r2SCAN+rVV10 run on La4RuCl5 in C2/m finished: volume = 29.2 Å³ per atom
r²SCAN run on Zr4RhN2 in Cmcm finished: volume = 15.5 Å³ per atom
r²SCAN run on SrPuIrO6 in P-31c finished: volume = 15.2 Å³ per atom
r²SCAN run on LiBa2OsN4 in P2_1/m finished: volume = 17.2 Å³ per atom
r²SCAN run on LaNiAl in Pnma finished: volume = 19.9 Å³ per atom
r²SCAN run on YZr5 in P-62m finished: volume = 24.7 Å³ per atom
r²SCAN run on Sc6AsO12 in R-3 finished: volume = 10.9 Å³ per atom
r2SCAN+rVV10 run on POBr3 (phosphoryl bromide) in Pnma finished: volume = 27.2 Å³ per atom; vs experimental value: volume 29.13 Å³/atom (diffraction)
r2SCAN+U run on CdFeTeO6 in P4_2nm finished: volume = 11.8 Å³ per atom
r²SCAN run on Li2AgCl3 in Fdd2 finished: volume = 22.3 Å³ per atom
r²SCAN run on Sc4CoZn3 in P4/mmm finished: volume = 17.8 Å³ per atom
r²SCAN run on ScNbPd6 in P4/mmm finished: volume = 15.4 Å³ per atom
r²SCAN run on MoRh2Zn in P4/mmm finished: volume = 13.9 Å³ per atom
r²SCAN run on BaCu2Al3 in P6/mmm finished: volume = 19.2 Å³ per atom
r2SCAN+rVV10 run on KGdSe2 in R-3m finished: volume = 29.1 Å³ per atom
r2SCAN+rVV10 run on Ti3NbSe8 in R-3m finished: volume = 22.6 Å³ per atom